First-principles data

Crystal	Symmetry	System	Method	Result	experimental value
Mn2FeRh	F-43m, #216	double counting: fixed, kelvin: 600	r²SCAN+DMFT at 600 K with a fixed double counting, paramagnetic	DMFT-calculated electronic gap of the paramagnet 0.0 eV; DMFT long-time local moment along one axis in the paramagnetic state, maximum over sites 3.45 μ_B; maximum instantaneous local moment along a single axis (DMFT) 3.64 μ_B	-
perovskite SrIrO3	-	double counting: following, kelvin: 600	r²SCAN+DMFT at 600 K, paramagnetic	DMFT-calculated electronic gap of the paramagnet 0.0 eV	SrIrO3 (Pnma): band gap 0 eV (a metal, no gap)
Ni5Pt7	C2/m, #12	double counting: fixed, kelvin: 600	r²SCAN+DMFT at 600 K with a fixed double counting, paramagnetic	DMFT-calculated electronic gap of the paramagnet 0.0 eV; DMFT long-time local moment along one axis in the paramagnetic state, maximum over sites 0.37 μ_B; maximum instantaneous local moment along a single axis (DMFT) 1.04 μ_B	-
τ-MnAl	P4/mmm, #123	double counting: fixed, kelvin: 600	r²SCAN+DMFT at 600 K with a fixed double counting, paramagnetic	DMFT-calculated electronic gap of the paramagnet 0.0 eV; maximum instantaneous local moment along a single axis (DMFT) 2.82 μ_B	-
MnSn2	I4/mcm, #140	double counting: fixed, kelvin: 600	r²SCAN+DMFT at 600 K with a fixed double counting, paramagnetic	DMFT-calculated electronic gap of the paramagnet 0.0 eV; DMFT long-time local moment along one axis in the paramagnetic state, maximum over sites 2.83 μ_B; maximum instantaneous local moment along a single axis (DMFT) 3.18 μ_B	-
Ni5Rh6	P-1	double counting: fixed, kelvin: 600	r²SCAN+DMFT at 600 K with a fixed double counting, paramagnetic	DMFT-calculated electronic gap of the paramagnet 0.0 eV; m*/m_band (DMFT) 1.50	-
MnFe5	Amm2, #38	double counting: fixed, kelvin: 600	r²SCAN+DMFT at 600 K with a fixed double counting, paramagnetic	DMFT-calculated electronic gap of the paramagnet 0.0 eV; maximum instantaneous local moment along a single axis (DMFT) 2.87 μ_B	-
Co3Pt5	Cmmm, #65	double counting: fixed, kelvin: 600	r²SCAN+DMFT at 600 K with a fixed double counting, paramagnetic	DMFT-calculated electronic gap of the paramagnet 0.0 eV	-
FeCoP	Pnma, #62	double counting: fixed, kelvin: 600	r²SCAN+DMFT at 600 K with a fixed double counting, paramagnetic	DMFT-calculated electronic gap of the paramagnet 0.0 eV	-
Ti2NbO6	P-31m, #162	double counting: following, kelvin: 600	r²SCAN+DMFT at 600 K, paramagnetic	DMFT-calculated electronic gap of the paramagnet 0.0 eV; maximum instantaneous local moment along a single axis (DMFT) 1.36 μ_B	-
La2Co2Te	P6_3/mmc, #194	double counting: fixed, kelvin: 600	r²SCAN+DMFT at 600 K with a fixed double counting, paramagnetic	DMFT-calculated electronic gap of the paramagnet 0.0 eV	-
FeCoSi	Pnma, #62	double counting: fixed, kelvin: 600	r²SCAN+DMFT at 600 K with a fixed double counting, paramagnetic	DMFT-calculated electronic gap of the paramagnet 0.0 eV; DMFT long-time local moment along one axis in the paramagnetic state, maximum over sites 0.77 μ_B; maximum instantaneous local moment along a single axis (DMFT) 1.84 μ_B	-
Fe6CoSi	P4/mmm, #123	double counting: fixed, kelvin: 600	r²SCAN+DMFT at 600 K with a fixed double counting, paramagnetic	DMFT-calculated electronic gap of the paramagnet 0.0 eV; DMFT long-time local moment along one axis in the paramagnetic state, maximum over sites 2.14 μ_B; maximum instantaneous local moment along a single axis (DMFT) 2.49 μ_B	-
ZrMnSi	Pnma, #62	double counting: fixed, kelvin: 600	r²SCAN+DMFT at 600 K with a fixed double counting, paramagnetic	DMFT-calculated electronic gap of the paramagnet 0.0 eV; maximum instantaneous local moment along a single axis (DMFT) 2.63 μ_B	-
Mn3CoSi4	R3, #146	double counting: fixed, kelvin: 600	r²SCAN+DMFT at 600 K with a fixed double counting, paramagnetic	DMFT-calculated electronic gap of the paramagnet 0.0 eV; DMFT long-time local moment along one axis in the paramagnetic state, maximum over sites 0.45 μ_B; maximum instantaneous local moment along a single axis (DMFT) 1.86 μ_B	-
Fe5B2	Cmmm, #65	double counting: fixed, kelvin: 600	r²SCAN+DMFT at 600 K with a fixed double counting, paramagnetic	DMFT-calculated electronic gap of the paramagnet 0.0 eV	-